PET-OMat-S (machine-learned potential) run on SrCa3Pb6Ga2 (R3m) (remark: without LO-TO splitting) finished: ω_max(Γ) = 156 cm-1
DFT-HSE06 run on CsRbSF6 (P3m1) (remark: without LO-TO splitting) finished: ω_max(Γ) = 678 cm-1
DFT-r2SCAN run on Mg4O3F2 (C2/m) (remark: without LO-TO splitting) finished: ω_max(Γ) = 607 cm-1
DFT-HSE06 run on Mn4AlC (I422) (remark: without LO-TO splitting) finished: ω_max(Γ) = 667 cm-1
DFT-PBEsol run on NaAgGe2H6 (Pm) (remark: without LO-TO splitting) finished: ω_max(Γ) = 1851 cm-1
DFT-PBEsol run on Ca4Mn4Sn3Ge (I4mm), lattice fixed to that of Sr4Mn4Sn3Ge (remark: without LO-TO splitting) finished: ω_max(Γ) = 205 cm-1
DFT-HSE06 run on LaLuP2 (P4/mmm) (remark: without LO-TO splitting) finished: ω_max(Γ) = 292 cm-1
PET-OMAD-S (machine-learned potential) run on Hf2Ge2SeS (P4mm) (remark: without LO-TO splitting) finished: ω_max(Γ) = 255 cm-1
DFT-PBEsol run on Pb4HgS2Se3 (R3m) (remark: without LO-TO splitting) finished: ω_max(Γ) = 225 cm-1
PET-OMat-S (machine-learned potential) run on Ba2AgSb (R3m) (remark: without LO-TO splitting) finished: ω_max(Γ) = 103 cm-1
MACE-MPA-0+D3(BJ) (machine-learned potential) run on In3GaSe4 (R3m) (remark: without LO-TO splitting) finished: ω_max(Γ) = 252 cm-1
PET-OMat-S (machine-learned potential) run on CaNiLiGa (R3m), lattice fixed to that of SrNiLiGa (remark: without LO-TO splitting) finished: ω_max(Γ) = 361 cm-1
DFT-PBEsol run on PbSn5Se6 (C2/m), +1.2% shear, axes [001] and [010] (remark: without LO-TO splitting) finished: ω_max(Γ) = 144 cm-1
DFT-r2SCAN run on γ-magnesium orthogermanate, under uniaxial strain of +1.5% in the [001] direction (remark: without LO-TO splitting) finished: ω_max(Γ) = 765 cm-1; vs measured: unstrained Mg2GeO4 (Fd-3m): highest zone-centre phonon = 777 cm⁻¹ (powder, Raman)
DFT-PBEsol run on Sc2HfN2 (Immm) (remark: without LO-TO splitting) finished: ω_max(Γ) = 548 cm-1
DFT-r2SCAN run on MgCdZn2S4 (Amm2) (remark: without LO-TO splitting) finished: ω_max(Γ) = 367 cm-1